DFT results

formula	symmetry	case	functional	remark	result	experiment
TiNbCo4Al2	Pmm2	-	PBEsol	without LO-TO splitting	highest zone-center phonon 417 cm⁻¹	-
rhombohedral Rb2Cs2HgP2	#166	-	HLE17	-	hole mass (harmonic mean over directions) 3.081 m_e	-
tetragonal AlAs	#136	-	LDA	-	calculated band gap 1.27 eV	AlAs (F-43m): band gap 2.16 eV (298 K)
rhombohedral CSbO3	#166	keeping the CBiO3 lattice	r2SCAN+D3(BJ)	without LO-TO splitting	highest zone-center phonon 1480 cm⁻¹	-
tetragonal ordered In0.4Ga0.4Al0.2As	#119	-	HSE06	-	calculated smallest direct gap 1.042 eV	-
Cd2SnO4	Pbam	+3.6% shear strain between [001] and [010]	CHGNet 0.3.0+D3(BJ) (machine-learned potential)	without LO-TO splitting	highest zone-center phonon 541 cm⁻¹	-
tetragonal ordered In0.25Al0.75As	#121	keeping the InAl3P4 lattice	M08-HX	-	calculated smallest direct gap 3.931 eV	-
Ca3GeO	Imma	+0.75% biaxial strain in the (001) plane	MACE-MPA-0+D3(BJ) (machine-learned potential)	without LO-TO splitting	highest zone-center phonon 357 cm⁻¹	-
Ti2CS	R3m	-	PBEsol	-	volume 12.1 Å³ per atom	Ti2CS (P63/mmc): volume 12.49 Å³/atom (diffraction)
trigonal In2Se	#164	-	BEEF-vdW	-	formation energy -0.35 eV per atom	-
Cs2Na2Mg4SbAs3	I4mm	-2.4% biaxial strain in the (001) plane	WC	-	energy relative to the unstrained cell 6.607 meV/atom; mean in-plane stress, positive in tension -1.536 GPa	-
tetragonal ZrAu3	#139	-	r2SCAN+SOC	-	density of states within about 0.2 eV of the Fermi level 0.529 states/eV per atom; mean Fermi velocity 5.426 10⁵ m/s	-
rhombohedral Sc2Co3Ir	#166	-	optB86b-vdW	doubtful: it includes the strain energy of another functional's geometry	formation energy -0.54 eV per atom	-
orthorhombic MgScInZn	#47	-	HSE12s	-	bulk modulus 62 GPa	-
orthorhombic Ba2MgInZn2Ga4	#21	-	r²SCAN	-	lattice constant a 6.471 Å; lattice constant b 11.30 Å; lattice constant c 6.484 Å; density 5.768 g/cm³; mean distance to the nearest neighbour 2.838 Å; shortest distance from Ba to its first shell of neighbours 3.475 Å	-
tetragonal PdCuIn4	#123	-	LDA	doubtful	density of states within about 0.2 eV of the Fermi level 0.339 states/eV per atom	-
monoclinic BaZrSi2O7	#5	-	r²SCAN	-	volume 13.5 Å³ per atom	-
Sr4S3Se	Pm-3m	-	LDA	-	electron effective mass 0.38 electron masses	-
tetragonal Ni5ZnSe	#123	-	AM05	doubtful: the average over energy may be far from the value at the Fermi level itself, and can even change the other way	density of states within about 0.2 eV of the Fermi level 0.428 states/eV per atom	-
monoclinic Ge6S5Se	#12	-	LDA	-	bulk modulus 74 GPa	-
tetragonal HfTiNbN3	#107	-	OFR2	-	density of states within about 0.2 eV of the Fermi level 0.335 states/eV per atom	-
tetragonal Sr2SbBr	#123	-	revM11	-	calculated band gap 4.50 eV	-
hexagonal YHfN	#187	-	rMS-RPBEl	-	calculated band gap 0.00 eV	-
monoclinic Ga3AlNSb3	#8	-	MACE-MPA-0 (machine-learned potential)	-	formation energy -0.09 eV per atom	-